Calculated properties

GaTi3N4 (R-3m) by r²SCAN → density 5.53 g/cm³, signed distance to the hull of all other phases (positive above) 222 meV per atom, energy of cohesion 5.90 eV atom⁻¹, DOS at the Fermi level 0.35 per eV per atom
K3SiTe3 (C2/m) by diffusion Monte Carlo on cohesion (with LDA's fixed nodes) → DMC cohesive energy 3.10 eV atom⁻¹
Sr$_4$Ca$_4$Ti$_3$Ge$_5$O$_{24}$ (I4$_1$/a) by HSE06 → computed minimum direct band gap 3.92 eV, bandgap calculated with spin–orbit coupling (SOC) 3.91 eV
CoPd7S2 (P1), double counting: fixed, bands: pbesol, kelvin: 600 by PBEsol+DMFT at 600 K with a fixed double counting, paramagnetic → charge gap of the paramagnetic DMFT solution 0.0 eV, largest long-time local moment (z component, paramagnetic DMFT) 1.63 μ_B, largest DMFT instantaneous local moment m$_{inst}$ along the spin quantisation axis 1.88 μ_B
cupric oxide (Pbcm) by r²SCAN+U → mean atomic volume 10.1 A^3/atom; vs experiment: CuO (C2/c): volume 10.13 Å³/atom (diffraction)
Y5ThCo3C6 (Imm2), double counting: fixed, bands: r2scan, kelvin: 600 by r²SCAN+DMFT at 600 K with a fixed double counting, paramagnetic → charge gap of the paramagnetic DMFT solution 0.0 eV, largest long-time local moment (z component, paramagnetic DMFT) 1.12 μ_B, largest DMFT instantaneous local moment m$_{inst}$ along the spin quantisation axis 1.69 μ_B
Cu$_4$MoO$_5$ (Cm) by r²SCAN → total magnetic moment per atom 0.00 μ_B/atom
alpha-nickel molybdate (C2/m) by r²SCAN+U (remark: the magnetic order is undecided) → total magnetic moment per atom 0.33 μ_B/atom
Co$_3$Si$_5$(103) (P$\bar{4}$n2) by r²SCAN (remark: perhaps lowered by a distortion) → E$_{surf}$ 0.76 J/m2
OsGaAl (Fdd2) by r²SCAN → total magnetic moment per atom 0.00 μ_B/atom
Sc$_2$Fe$_3$Co (R$\bar{3}$m), double counting: fixed, kelvin: 600 by PBEsol+DMFT at 600 K with a fixed double counting → proportion of states on the magnetic ions at the poorer edge of the DMFT band gap, defined as 0 if the gap is absent or set by a broad band 0.00 %
Be$_6$C$_2$O$_3$ (P1), non-spin-polarized by r²SCAN → mean atomic volume 8.7 A^3/atom
Cu$_2$SiO$_5$ (P$\bar{1}$) by r²SCAN → mean atomic volume 11.5 A^3/atom
U$_3$N$_5$ (P2$_1$/c) by r²SCAN → formation energy from the elements -1.68 eV atom⁻¹
scandium thiophosphate (C2/m) by r²SCAN+rVV10 → rigidity modulus 12 GPa, Young modulus 31 GPa
RhBi$_4$ (Ia$\bar{3}$d) by r²SCAN+rVV10 → mean atomic volume 28.2 A^3/atom